When VPdNi(110) (Imm2) (10.8 Å thick film) is calculated with DFT-PBE, the mean nearest-neighbour (NN) spacing is 2.502 Å, the film thickness (nucleus to nucleus) is 8.679 Å and the min. internuclear distance is 2.427 Å.
When chalcopyrite silver gallium disulfide(110) (I4̄2d) (6.1 Å thick film) is calculated with PET-MAD-S 1.6 (machine-learned potential), the surface energy per unit area is 0.48 J/m².
We ran DFT-PBEsol on Cl_B (site 1 of 2) in ordered Ta₀.₅Nb₀.₅B (Amm2) (25% Cl substitution) and found that its cell parameter a is 3.498 Å, its b is 3.271 Å, its c is 8.548 Å, its average distance from the impurity site to the 2 nearest atoms is 2.392 Å and its relative variation of the volume per atom is 9.509 %.
When NbWGeSi3 (Amm2) is calculated with DFT-PBE, the density of states N(E) averaged over approximately EF ± 0.4 eV is 0.273 states/eV per atom.
When In6Ga2Te3Se5 (Pm) is calculated with r2SCAN+D3(BJ), the harmonic average of the effective mass of holes over crystal directions is 0.216 m_e.
When V_As⁰ (site 4 of 4) in ordered In₀.₈Al₀.₂As₀.₈Sb₀.₂ (Cm) (30-atom supercell, elemental reference states) is calculated with PET-OMat-S (machine-learned potential), the formation enthalpy is 2.20 eV.
When a neutral P interstitial in InAl2P3 (P3m1) (24-atom cell) is calculated with DFT-HSE06 (remark: doubtful), the net spin magnetic moment per cell is 0.500 μB and the maximum local spin moment is 0.107 μB.
We ran HSEsol on ordered Hf₀.₅Ti₀.₅O₂(001) (P4̄2₁m) (18.5 Å thick film) and found that its theoretical E_gap is 4.03 eV. In experiments on Hf0.5Ti0.5O2 (orthorhombic, Pbcn), the optical gap is 3.42 eV (film, annealed, indirect allowed transition, XPS Hf:Ti 0.38:0.62, optical absorption).
We ran DFT (LDA) on V_Si⁰ (site 2 of 5) in CSi₅ (P3m1) (24-atom host supercell, Si-rich regime) (remark: doubtful: it includes the strain energy of another functional's geometry) and found that its formation enthalpy is 2.13 eV.
We ran DFT-PBEsol on SnPb₂SeTe₂(112̄0) (P3̄m1) (6.6 Å thick film) and found that its theoretical E_gap is 0.00 eV.
When V_O⁰ (next to 1 Ti and 2 Zr) in ordered Zr₀.₅Ti₀.₅O₂ (Pmc2₁) (supercell of 24 atoms) is calculated with optB86b-vdW, the theoretical largest Eg near the Fermi energy is 2.160 eV and the theoretical E_gap (HOMO-LUMO) is 0.496 eV. In experiments on undoped Zr0.5Ti0.5O2 (alloy, Pbcn), the band gap is 3.65 eV (diffuse reflectance at room temperature).
We ran HSEsol on B1 zinc monoxide(001) (6.4 Å thick film) and found that its IP is 6.17 eV. Experimentally, ZnO (P63mc) has an ionisation energy of 7.82 eV (photoemission threshold).
We ran r2SCAN+rVV10 on yttrium monochloride (R3̄m) and found that its density of states N(E) averaged over approximately EF ± 0.2 eV is 1.630 states/eV per atom and its average Fermi velocity is 1.006 10⁵ m/s.
We ran HSE06@PBE on rock salt rubidium fluoride (Fm3̄m) and found that its theoretical Eg^dir is 7.604 eV. When it is measured, the band gap is 10.3 eV (rock salt, mostly low-temperature values).
We ran DFT-PBEsol on V_Sn⁰ in ordered Sn₀.₅Si₀.₅O₂ (C222₁) (supercell of 24 atoms) and found that its net spin magnetic moment per cell is 4 μB and its maximum local spin moment is 0.636 μB.
When rubidium auride(110) (Pm3̄m) (14.8 Å thick film) is calculated with vdW-DF-C09, the surface energy per unit area is 0.42 J/m².
When Si_Ga (next to 4 Sb) in In₂Ga₄P₃Sb₃ (Pmm2) (1/8 substitution) is calculated with WC, the density of states N(E) averaged over approximately EF ± 0.4 eV is 0.146 states/eV per atom.
We ran DFT-PBEsol on a neutral Hf vacancy in MgHf (R-3m) (32-atom cell) and found that its density of states N(E) averaged over approximately EF ± 0.4 eV is 0.804 states/eV per atom.
When Se_P in trimagnesium diphosphide (Pn3̄m) (25% Se substitution) is calculated with PBEsol+D3(BJ), the theoretical E_gap (HOMO-LUMO) is 0.000 eV.
We ran HSE06@PBE on magnesium difluoride (Imma) and found that its theoretical largest Eg near the Fermi energy is 8.561 eV and its theoretical E_gap (HOMO-LUMO) is 8.561 eV. In the lab, MgF2 (P42/mnm) shows a band gap of 12.4 eV (reflectance).
We ran DFT-HSE06 on Al_As⁰ (site 3 of 5) in ordered AlP₀.₃₇₅As₀.₆₂₅ (Pm) (supercell of 32 atoms) (remark: doubtful) and found that its net spin magnetic moment per cell is 0.500 μB and its maximum local spin moment is 0.052 μB.
We ran DFT-PBE on V_Ga⁰ (site 1 of 4) in Ga₄B₂P₅Sb (P3m1) (supercell of 36 atoms) and found that its mean outward relaxation of the nearest neighbours around the defect is -0.334 Å and its largest displacement of a host atom is 0.350 Å.
When HfTaNb₂N₄ (P3m1) is calculated with DFT-r2SCAN, the density of states N(E) averaged over approximately EF ± 0.2 eV is 0.201 states/eV per atom.
When r-boron nitride (R3m) is calculated with DFT (LDA), the V/N is 8.6 Å³ per atom. In the lab, BN (F-43m) shows a volume of 5.91 Å³/atom (diffraction).